DFT results

CsCl-type RuSi, -1.2% [111] uniaxial strain by HSE06 -> volume 12.2 Å³ per atom
Sc2GaAl3N6 in No. 156 by r2SCAN -> volume 9.5 Å³ per atom
Ti2Li in No. 139 by HSE06 -> volume 18.6 Å³ per atom
CsRhSe2 in No. 160 by PET-OMAD-S (machine-learned potential) -> volume 24.5 Å³ per atom
Ti3GaAl2 in Cmmm by TM -> volume 15.7 Å³ per atom
ordered Ge0.75Sn0.25 in No. 12 by LDA -> volume 24.5 Å³ per atom
HgMg3Se3Te in P3m1, -1.2% biaxial strain in the (11-20) plane by r2SCAN -> volume 28.3 Å³ per atom
ordered Mg0.25Cd0.75Se in No. 215 by AM05 -> volume 27.9 Å³ per atom
NaTlSe2S in Cm by HSE06 -> volume 29.5 Å³ per atom
B27 TiSi, (001) in-plane biaxial strain of +0.5% by LAK -> volume 15.1 Å³ per atom
Mg2CdZnS4 in No. 111 by PBEsol+U -> volume 22.2 Å³ per atom
Ti4AuSiN2 in No. 187 by r2SCAN+SOC -> volume 12.8 Å³ per atom
PtZn3 in P63/mmc by PBEsol -> volume 13.8 Å³ per atom
Y2C in No. 194 by AM05 -> volume 22.7 Å³ per atom; vs experiment: Y2C (R-3m): volume 22.71 Å³/atom (diffraction)
Cd3HgS4 in P3m1 by PET-OMAD-S (machine-learned potential) -> volume 24.9 Å³ per atom
Au2Al2SSe3 in No. 5 by r2SCAN -> volume 23.6 Å³ per atom